compound	space group	system	experiment	method	remark	result
Ba2MnTeO6	Fm-3m	-	-	r²SCAN+U	-	energy of formation -2.4 eV per atom
trigonal AgSn2Te3	P-3m1	-	-	r2SCAN	-	volume 29 Å³ per atom
tetragonal Ho2O2Se	I4/mmm	-	-	r2SCAN	-	energy of formation -3.4 eV per atom
hexagonal HfNbInC	P63mc	-	-	r2SCAN	-	energy of formation -0.7 eV per atom
Cs2Cu3NiF10	P-1	-	-	DFT (HSE06)	-	band gap of the HSE06 run from which G0W0 starts 4.23 eV
monoclinic La2CuAu2	C2/m	(001) surface plane	-	r2SCAN	-	work function 2.9 eV
Zr3Pd4Sb4	I-42m	-	-	r²SCANh	-	net moment 0.0 μB per atom
orthorhombic MnRhSi	Pnma	-	-	r2SCAN	-	net moment 1.3 μB per atom
L21 Co2NbGa	-	-	-	r²SCAN+DMFT at 600 K with a fixed double counting, paramagnetic	-	paramagnet's gap by DMFT 0.0 eV; largest instantaneous local moment along one axis by DMFT 1.67 μB; paramagnet's largest lasting local moment along one axis by DMFT 0.51 μB
monoclinic Li4Ge3	C2/m	-	-	r2SCAN	-	volume 17 Å³ per atom
monoclinic TeSe3O9	Cc	-	-	r2SCAN	-	net moment 0.0 μB per atom
orthorhombic Co3Ga2Sn2	Immm	-	-	PBEsol+DMFT at 600 K with a fixed double counting	-	magnetic ions' share of the states at the poorer edge of the gap by DMFT, taken as 0 if there is no gap or a wide band sets it 0.00 %; mean lasting moment of the Co atoms by DMFT 0.24 μB
chalcopyrite ZnSiP2	-	(101) surface plane	-	r²SCAN+rVV10	-	surface energy 1.2 J/m²
trigonal ordered Ba0.5Sr0.5Fe2O4	P-31m	-	-	r²SCAN+U	-	density 4.59 g/cm³; energy above competing phases -4 meV/atom
monoclinic InSnF3	Cm	(10-1) surface plane	-	r²SCAN+rVV10	perhaps lowered by a distortion	surface energy 0.3 J/m²
orthorhombic InO(OH)	Pmn21	-	optical gap = 3.7 eV (at an unstated temperature, by diffuse reflectance, on a powder)	GW (G0W0 from r²SCAN)	-	calculated band gap 4.0 eV